Computed values

[DFT (PBE)] MgSiSb2 (Pna21), (010) surface, 13.5 Å film: computed band gap = 0.79 eV
[DFT (PBEsol)] ordered Hf0.5Ti0.5SnS4 (C2/m, No. 12): volume = 22.2 Å³/atom
[RPBE] Cd2HgS2Se (P3m1, No. 156), substitutional aluminum on the mercury site, 1 in 4 (remark: doubtful): substitution energy = -0.82 eV
[DFT-LDA] Rb3TlGa4Se4Te4 (C222, No. 21): hole mass (harmonic mean over directions) = 0.659 m_e
[DFT (PBEsol)] zinc-blende CuCl (110) surface (F-43m, No. 216), 5.6 Å film: ionization energy = 5.35 eV
[DFT (PBEsol)] dhcp Al (P63/mmc, No. 194) (remark: doubtful): density of states within about 0.4 eV of the Fermi level = 0.444 states/eV per atom
[rVV10] BiCl (C2/m), neutral Bi vacancy (3-fold site), 24-atom cell, Cl-rich: defect formation energy = -0.23 eV
[DFT (PBEsol)] ordered In0.5Ga0.5As (100) surface (C2, No. 5), 8.4 Å film: ionization energy = 4.96 eV
[DFT (PBE)] ordered Hf0.5Zr0.5GeO4 (I-4, No. 82), neutral germanium vacancy (site 1 of 2), 24-atom cell: mean outward shift of the defect site's first shell of neighbours = 0.181 Å, largest shift of a host atom = 0.194 Å
[RPBE] Mn2IrCoGe2 (P-6m2, No. 187), substitutional ruthenium on the iridium site, 1 in 6 (remark: doubtful: it includes the strain energy of another functional's geometry): substitution energy = 0.28 eV
[DFT (PBE)] zinc-blende InSb (110) surface (F-43m, No. 216), 9.4 Å film: ionization energy = 4.57 eV; vs expt.: ionisation energy 4.77 eV (single crystal, (110) face, photoelectric threshold)
[DFT (PBE)] Ba4Ti2PtO10 (Cmce, No. 64): lattice constant a = 5.824 Å, lattice constant b = 13.47 Å, lattice constant c = 13.28 Å; vs expt.: a = 5.77, b = 13.33, c = 13.09 Å (on the paper's own axes)